r2SCAN meta-GGA gives 2H-ZnS (+1% biaxial strain in the (10-10) plane) an average volume per atom of 19.8 A^3/atom. Experimentally, unstrained ZnS (P63mc) has a volume of 19.81 Å³/atom (diffraction). r2SCAN meta-GGA predicts that RbYIn2Br6 [R3, #146] has a lowest ω_opt(Γ) (< 0 if imaginary) of 33.35 cm-1, a mean electronic dielectric constant ε_∞ of 3.449 and an isotropically averaged refractive index n(λ → ∞) of 1.857.